Simulation summary

Formula	Symmetry	System	Method	Result	expt.
Mg3 S5 Se1 Zn3	P3m1	lattice parameters set to Cd3Zn3S5Se values	HSE06@PBE	computed minimum direct energy gap 2.662 eV	-
La-Pb compound La5Pb3	P63/mcm	-1.2% isotropic strain within the (0001) plane	r²SCAN	density of electronic states g(E) within roughly 0.4 eV on either side of the Fermi level 0.826 states/eV per atom; strain energy per atom 3.476 meV per atom; ⟨σ_∥⟩ (tension positive) -1.309 GPa	-
m-HfO2	-	-	PET-MAD-S 1.6+D3(BJ) (machine-learned potential)	average volume per atom 11.5 A^3/atom	volume 11.53 Å³/atom (diffraction)
trigonal BaSi2	-	-	GGA-PBEsol	average volume per atom 24.6 A^3/atom	volume 25.20 Å³/atom (diffraction)
LiYInP2	Pmmm	-	PET-OMAD-S (machine-learned potential)	B_0 65 GPa	-
tantalum tungsten molybdenum nitride Ta2W3MoN6	P3m1	-	PET-OMat-S (machine-learned potential)	C44 40.98 GPa; Hill-averaged Poisson ratio 0.406; aggregate compressional wave velocity V_P 5.220 km s⁻¹; polycrystalline transverse sound velocity 2.079 km s⁻¹; Debye temperature (elastic) 303.6 K	-
yttrium scandium indium nitride YSc2In3N6	Cm	-	GGA-PBEsol	average volume per atom 12.4 A^3/atom	-
B2 CoFe	-	-	GGA-PBE	density of electronic states g(E) within roughly 0.2 eV on either side of the Fermi level 0.719 states/eV per atom; mean Fermi speed 3.431 10⁵ m/s; spin polarization near the Fermi level -61.63 %; maximum site-projected spin moment 2.769 Bohr magnetons	ordered moment 2.9 μB (for Fe, ordered alloy, neutron diffraction and magnetometer)